Within DFT (PBEsol), a freestanding sheet of CdSnS3 (-0.75% in-plane biaxial strain) is found to have a mean NN distance of 2.541 Å, a thickness between the outermost atoms of 6.225 Å, a minimum first-shell distance around Sn of 2.591 Å and a distance from tin to the furthest atom in its first coordination sphere of 2.656 Å.
Li2NbAsO6 (R3) (-1.5% uniaxial deformation along [0001]) was studied in DFT (PBEsol), where its unit-cell edge length a equals 5.055 Å, its c equals 13.77 Å, its ρ equals 4.542 g/cc, its mean NN distance equals 1.902 Å, its minimum first-shell distance around Nb equals 1.914 Å and its distance from niobium to the furthest atom in its first coordination sphere equals 2.084 Å.
Cu2FeSSe2 (P3m1) (+2% uniaxial strain along [11-20]) was studied in hybrid DFT (HSE06), where its magnetization M equals 0.36 μB/atom.
LaLuAl2O6 (P-3m1) (at p = 12 GPa) was studied in DFT (PBEsol), where its V/N equals 11.6 A^3/atom.
Sr2ZrSnO6 (I4/m) (-1.6% uniaxial deformation along [001]) was studied in DFT (LDA), where its strain energy equals 3.268 meV per atom and its uniaxial stress (tension positive) equals -5.089 GPa.
Measurements on unstrained SrTiO3 (I4/mcm) find a volume of 11.84 Å³/atom (diffraction). tetragonal SrTiO3 (-1% isotropic strain within the (001) plane) was studied in DFT (LDA), where its V/N equals 11.3 A^3/atom.
Within rigid-ion Morse (force field), ScZnAlO4 (R3m) (+1% biaxial strain in the (0001) plane) is found to have a strain energy of 1.955 meV per atom and an average of the two in-plane principal stresses (tension taken as positive) of 2.873 GPa.
HfSiC2 (Pm) was studied in PET-OMat-S (machine-learned potential), where its ΔHf equals -0.17 eV per atom.
Within DFT (PBE), ScLaAl2O6 (P-3m1) is found to have a hole effective mass mh* harmonically averaged over directions of 1.738 m_e, an isotropic shear modulus μ (Hill approximation) of 67.70 GPa, a Young's modulus E in the Hill approximation of 178.7 GPa, a C11 of 215.4 GPa and a C12 of 116.1 GPa.
Within DFT (PBE), Co2PtNiAs2 (P-62m) is found to have a unit-cell edge length a of 6.508 Å, a c of 6.531 Å, a ρ of 10.85 g/cc and a mean NN distance of 2.380 Å.
ordered Ga1.5Al0.5S3 (Cm) was studied in SevenNet-0 (machine-learned potential), where its V/N equals 19.6 A^3/atom.
Mo3ReS8 (P-6m2) was studied in GFN1-xTB (tight binding) (remark: doubtful: it relaxed to a cell whose proportions differ from the given one's by over 8%; without LO-TO splitting), where its highest Γ-point phonon frequency equals 403 cm-1.
Within DFT (PBEsol), a freestanding sheet of Al2PbGeI2 (remark: doubtful) is found to have a work function φ of 4.06 eV.
ordered InP0.375As0.625 (Pm) (+2% isotropic strain within the (001) plane) was studied in rSCAN, where its calculated minimum direct band gap equals 0.171 eV.
Measurements on MgCr2O4 (Fd-3m) find a formation enthalpy of -1783.6 kJ/mol (picrochromite, 298.15 K). MgCr2O4 (Fd-3m) was studied in DFT (PBEsol) (remark: not the ground state), where its ΔHf equals -2.26 eV per atom.
NbWS4 (Cm) was studied in r2SCAN+D3(BJ), where its unit-cell edge length a equals 12.21 Å, its b-axis lattice constant equals 3.254 Å, its c equals 5.654 Å, its ρ equals 6.060 g/cc, its mean NN distance equals 2.416 Å and its angle β between the conventional lattice vectors a and c equals 99.00 degrees.
Within DFT (r2SCAN), PbSnSe2 (R-3m) (+3.6% uniaxial strain along [11-20]) is found to have a strain energy of 6.737 meV per atom and a uniaxial stress (tension positive) of 2.114 GPa.
A freestanding sheet of MoSe2 (in the MoS2 lattice) was studied in HSE06@PBE, where its IP equals 5.27 eV.
GdGa2AlO6 (R3) (in the InGa2AlO6 lattice) was studied in DFT (PBEsol), where its largest atomic spin magnetic moment equals 6.778 Bohr magnetons.
Within DFT (r2SCAN), a freestanding sheet of TiSSe is found to have a DOS at the Fermi level of 0.115 states/eV per atom.
In3Ga2P5 (R3m) (-3% biaxial strain in the (0001) plane) was studied in DFT (LDA), where its hole effective mass mh* harmonically averaged over directions equals 0.164 m_e, its strain energy equals 21.39 meV per atom and its average of the two in-plane principal stresses (tension taken as positive) equals -5.218 GPa.
Within PET-OMat-S (machine-learned potential), Co3Pd3In2Sn2 (Pmm2) is found to have a V/N of 17.7 A^3/atom.
La2CoSnO6 (Fm-3m) (at p = 10 GPa) was studied in DFT (PBE), where its mean density of states in a window of roughly ±0.2 eV centred on EF equals 0.175 states/eV per atom, its spin polarisation in the vicinity of the Fermi level equals -2.98 % and its largest atomic spin magnetic moment equals 0.090 Bohr magnetons.
Within DFT (PBE), AgCu5Sb2 (Amm2) (-2% isotropic strain within the (001) plane) is found to have a mean density of states in a window of roughly ±0.2 eV centred on EF of 0.256 states/eV per atom, a strain energy of 4.063 meV per atom and an average of the two in-plane principal stresses (tension taken as positive) of -2.067 GPa.